Compound  Space group  Functional  Remark  Formation energy from the elements [eV per atom]  experimental value
Co2Fe2NiPt  No. 123  LDA  doubtful: it includes the strain energy of another functional's geometry  0.1  -
RuGa2  P4/mmm  GAM  -  -0.3  RuGa2 (Fddd): formation enthalpy -123 kJ/mol, or -0.425 eV per atom (give or take 0.017, by direct synthesis calorimetry)